Calculated properties

DFT (PBEsol) gives the (0001) facet of CoFe4 (R-3m, rhombohedral) (12.3 Å film) a density of states within about 0.2 eV of the Fermi level of 0.908 states/eV per atom, a spin polarisation near the Fermi level of -38.69 % and a largest spin moment on one atom of 2.823 μB. DFT (PBEsol) predicts that the point defect Ti(Ta) in W2TaN3 (R32, rhombohedral) (under +2% of biaxial strain in the (0001) plane, 1 in 4) has a density of states within about 0.4 eV of the Fermi level of 0.442 states/eV per atom. When YAlO3 (P63/mmc) is measured, the volume is 12.34 Å³/atom (diffraction). MACE-MPA-0+D3(BJ) (machine-learned potential) gives cubic perovskite yttrium orthoaluminate a volume of 10 Å³/atom. MACE-MPA-0 (machine-learned potential) gives Nb3TaO8 (Pmmm, orthorhombic) a volume of 12 Å³/atom. DFT (PBE) gives WTaO4 (Cmmm, orthorhombic) (remark: doubtful: it includes the strain energy of another functional's geometry) a formation energy of -2.2 eV/atom. Measurements on bulk AlAs (zincblende, F-43m) find a band gap of 2.13 eV (300 K, indirect). DFT (PBE) predicts that the (110) surface of zinc-blende AlAs (F-43m) (6.1 Å film) has a calculated band gap of 0.3 eV. vdW-DF predicts that the point defect V(Mo)^0 in WMoSe4 (P-6m2, hexagonal) (24-atom cell, from the pure elements) (remark: doubtful: it includes the strain energy of another functional's geometry) has a formation energy of 4.2 eV. DFT (PBE) gives Ga3PAsSb (Cm, monoclinic) (remark: without LO-TO splitting) a highest zone-center phonon frequency of 333 cm-1. Experimentally, SnS2 (P-3m1) has an ionisation energy of 6.44 eV (single crystal, 300 K, slight surface contamination, possible band bending, XPS). DFT-LDA predicts that a sheet of 2H-tin disulfide (1 layer) has an ionization energy of 6.9 eV. DFT (PBEsol) predicts that the (100) facet of Mo2W (Fmmm, orthorhombic) (4.7 Å film) has a density of states within about 0.2 eV of the Fermi level of 1.581 states/eV per atom. PET-MAD-S 1.6 (machine-learned potential) gives the point defect N(C) (next to 2 Si and 2 Sn) in Sn4Si4C5Ge3 (Pm, monoclinic) (1 in 10) a substitution energy of -0.5 eV. Experiment gives FePSe3 (R3) a volume of 22.43 Å³/atom (diffraction). PBE+D3(BJ) gives FePSe3 (R-3, rhombohedral) (remark: doubtful) a volume of 19 Å³/atom. GFN1-xTB (tight binding) predicts that the point defect O(i)^0 in Ge7Si (Cmm2, orthorhombic) (32-atom cell) has a calculated gap between filled and empty levels of 0.097 eV. DFT (PBEsol) gives the (100) surface of Ni2GeSi (Pmn21) (10.1 Å film) a density of states within about 0.2 eV of the Fermi level of 0.379 states/eV per atom. HSE06@PBE gives a sheet of Pt2SnS2Se4 (C2, monoclinic) (1 layer) a calculated smallest direct gap of 2.513 eV. In the lab, V2O5 (Pmmn) shows an electron affinity of 6.46 eV. rev-vdW-DF2 predicts that a sheet of β-vanadium(V) oxide (1 layer) has an electron affinity of 7.5 eV. DFT (PBEsol) predicts that the (101) facet of Al4CuPt (P4/mmm, tetragonal) (13.4 Å film) has a mean distance to the nearest neighbour of 2.484 Å, a distance between the film's outermost nuclei of 11.34 Å and a shortest distance between two atoms of 2.445 Å. DFT (r2SCAN) gives the (001) facet of indium(I) chloride (InCl) (Cmcm, orthorhombic) (9.0 Å film) a mean distance to the nearest neighbour of 2.801 Å, a distance between the film's outermost nuclei of 6.415 Å and a shortest distance between two atoms of 2.729 Å. DFT (PBEsol) predicts that the point defect Se(Te)^0 in Cd2SeTe (P3m1, trigonal) (36-atom cell, from the pure elements) has a formation energy of -0.4 eV. r2SCAN+D3(BJ) predicts that a sheet of In2SeS (R3m, rhombohedral) (2 layers) has a mean electron effective mass of 0.21 m_e. r2SCAN+D4 gives the point defect Au(Mg) (site 7 of 7) in GaZnMg14 (Amm2, orthorhombic) (1 in 28) a density of states within about 0.4 eV of the Fermi level of 0.354 states/eV per atom. Experiment gives bulk In2O3 (rhombohedral (corundum-type), from the matched diffraction card and hexagonal indexing, R-3c) an optical gap of 3.08 eV (powder, UV-visible absorption). HSE06@PBE gives the (0001) surface of corundum-type In2O3 (R-3c) (9.8 Å film) a calculated band gap of 2.6 eV. In the lab, Fe (α (bcc), Im-3m) shows a mean surface energy of 2.2 J/m². DFT (PBE) gives the (110) surface of bcc Fe (Im-3m) (9.8 Å film) (remark: doubtful: it includes the strain energy of another functional's geometry) a surface energy of 2.7 J/m2. DFT-LDA gives Ga5AlPAs2Sb3 (Pm, monoclinic) a volume of 24 Å³/atom.